First-principles data

| crystal | symmetry | case | theory | remark | maximum zone-center phonon frequency (no LO-TO splitting) [cm^-1] | lab value |
|---|---|---|---|---|---|---|
| InMg2Sr | P4/mmm | - | PET-MAD-S 1.6 (machine-learned potential) | doubtful: it relaxed to a cell whose proportions differ from the given one's by over 8%; without LO-TO splitting | 208 | - |
| V3WO8 | Cmmm | - | MACE-MPA-0 (machine-learned potential) | without LO-TO splitting | 740 | - |
| TiSiC2 | P6_3mc | - | PBE | without LO-TO splitting | 782 | - |
| Hf2TiS3Se3 | - | sheet | PBE | without LO-TO splitting | 317 | - |
| A15 V3Si | Pm-3n | at 12 GPa | PET-OMat-S (machine-learned potential) | without LO-TO splitting | 381 | - |
| MgSiO3 | C2/m | +0.75% uniaxial strain along [010] | rigid-ion Morse (force field) | without LO-TO splitting | 922 | unstrained MgSiO3 (R-3): highest zone-centre phonon = 802 cm⁻¹ (powder, 293 K, Raman spectroscopy) |
| HfSnO4 | Cmmm | on the lattice of SnGeO4 | PET-MAD-S 1.6 (machine-learned potential) | without LO-TO splitting | 970 | - |
| cubic TiSrO3 | Pm-3m | -2% uniaxial strain along [110] | PBEsol | without LO-TO splitting | 562 | unstrained TiSrO3 (cubic perovskite, Pm-3m): highest zone-centre phonon = 546.1 cm⁻¹ (single crystal, 300 K, FTIR reflectivity) |
| PbSnO2Se | I4mm | - | SevenNet-0 (machine-learned potential) | without LO-TO splitting | 481 | - |
| ZnTlY3P4 | P-43m | - | r2SCAN | without LO-TO splitting | 307 | - |
| ScLaO3 | P3m1 | - | LDA | without LO-TO splitting | 591 | - |
| CuAu-ordered GaInSb2 | P-4m2 | +1% biaxial strain in the (001) plane, other dimensions held | CHGNet 0.3.0 (machine-learned potential) | without LO-TO splitting | 128 | - |
| Cu3NiRu2 | P-3m1 | - | MACE-MPA-0 (machine-learned potential) | without LO-TO splitting | 234 | - |
| HgCd2SeTe2 | Imm2 | - | Stillinger-Weber (force field) | without LO-TO splitting | 228 | - |
| B1 CdTe | - | - | PBEsol | without LO-TO splitting | 85 | CdTe (F-43m): highest zone-centre phonon = 141 cm⁻¹ (Raman scattering) |
| L12 Pt3Sn | - | - | PET-OMat-S (machine-learned potential) | without LO-TO splitting | 166 | - |
| NbP | I4_1md | +3% uniaxial strain along [001], other dimensions held | PET-MAD-S 1.6 (machine-learned potential) | without LO-TO splitting | 344 | unstrained NbP (non-centrosymmetric body-centred tetragonal (NbAs type), I41md): highest zone-centre phonon = 389.2 cm⁻¹ (single crystal, 300 K, polarized micro-Raman) |
| SnGeO4 | Cmmm | +1.6% uniaxial strain along [100], other dimensions held | PET-MAD-S 1.6+D3(BJ) (machine-learned potential) | without LO-TO splitting | 795 | - |
| NbMnO4 | Cmmm | - | MACE-MPA-0 (machine-learned potential) | not the ground state; without LO-TO splitting | 721 | - |
| MoSnS4 | P-6m2 | - | rev-vdW-DF2 | without LO-TO splitting | 418 | - |
| AlPb2NbO6 | Pmm2 | - | MACE-MPA-0 (machine-learned potential) | without LO-TO splitting | 651 | - |
| CrWO6 | P4/mmm | - | PBEsol | without LO-TO splitting | 885 | - |
| ScBCO | - | sheet, on the lattice of InBCO | PBEsol | without LO-TO splitting | 728 | - |
| Al10MoW | P312 | - | EAM (force field) | without LO-TO splitting | 280 | - |
| InBNP | P3m1 | - | PBEsol | without LO-TO splitting | 927 | - |
| Ga2InAs3 | I-4m2 | - | GFN1-xTB (tight binding) | without LO-TO splitting | 236 | - |
| WSeTe | - | sheet | r2SCAN | without LO-TO splitting | 277 | - |
| Sr6CN2Se | P4/mmm | - | PET-OMAD-S (machine-learned potential) | without LO-TO splitting | 488 | - |
| CoPt3Ni2 | P2/m | - | PET-OMat-S (machine-learned potential) | without LO-TO splitting | 237 | - |
| Cu2O | Pn-3m | - | LDA | without LO-TO splitting | 685 | highest zone-centre phonon = 605 cm⁻¹ (cuprite, single crystal, infrared reflectance with Kramers-Kronig transformation) |
| MgSiAs2 | R-3m | +3% biaxial strain in the (0001) plane, other dimensions held | MACE-MPA-0 (machine-learned potential) | without LO-TO splitting | 263 | - |
| hexagonal diamond Si | P63/mmc | -1% uniaxial strain along [1-100] | LDA | without LO-TO splitting | 518 | unstrained Si (4-layer polytype, P63/mmc): highest zone-centre phonon = 516 cm⁻¹ (powder, Raman at room temperature) |